Simulation summary

According to PET-MAD-S 1.6 (machine-learned potential), ScAuSi in P-6m2 (-1% biaxial strain in the (0001) plane) has an average volume per atom of 17.5 Å3/atom. Measurements on unstrained ScAuSi (P-6m2) find a volume of 17.42 Å³/atom (diffraction).
According to LAK, RuCoGeSi in Pmm2 (on the lattice of CoNiGeSi) has an electronic density of states near the Fermi level (within about 0.2 eV) of 0.602 states/eV per atom, a Fermi-surface average of vF of 2.869 10⁵ m/s, a spin polarization ratio near the Fermi energy of -42.56 % and a maximum spin magnetic moment on a single atom of 1.201 Bohr magnetons.
At the PBEsol level, Mo₂CeCSi₂ in P4/mmm (+0.5% biaxial strain in the (110) plane) (remark: doubtful) shows an electronic density of states near the Fermi level (within about 0.2 eV) of 0.796 states/eV per atom.
According to rSCAN, a sheet of W₂NbS₅Se (remark: doubtful) has an E_vac − EF of 5.84 eV.